{"formula": "Lu2GaScO6", "sg": "P-6m2, No. 187", "xc": "LDA", "unit-cell parameter a [Å]": 3.447, "c [Å]": 11.79, "density [g/cc]": 7.672, "avg. NN distance rNN [Å]": 2.012, "minimum distance from Sc to its nearest neighbors [Å]": 1.990, "longest Sc bond length in the first coordination shell [Å]": 2.050}
{"formula": "CaMnP2O7", "sg": "P-1", "expt.": "a = 6.562, b = 6.604, c = 6.61 Å (X-ray diffraction, on the paper's own axes)", "xc": "PBE+U", "unit-cell parameter a [Å]": 6.615, "unit cell dimension b [Å]": 6.671, "c [Å]": 6.828}
{"formula": "ordered As2S1.5Te1.5", "sg": "C2/m, No. 12", "case": "at 3 GPa", "xc": "r2SCAN+D3(BJ)", "unit-cell parameter a [Å]": 19.04, "unit cell dimension b [Å]": 3.792, "c [Å]": 6.414, "density [g/cc]": 5.606, "avg. NN distance rNN [Å]": 2.553, "average distance from the As site to its first coordination shell [Å]": 2.644}
{"formula": "PbZnS2", "sg": "Cm, No. 8", "case": "(010) in-plane biaxial strain of -0.75%", "xc": "PBEsol", "unit-cell parameter a [Å]": 12.77, "unit cell dimension b [Å]": 3.755, "c [Å]": 3.973, "density [g/cc]": 5.880, "avg. NN distance rNN [Å]": 2.405, "minimum distance from Zn to its nearest neighbors [Å]": 2.234}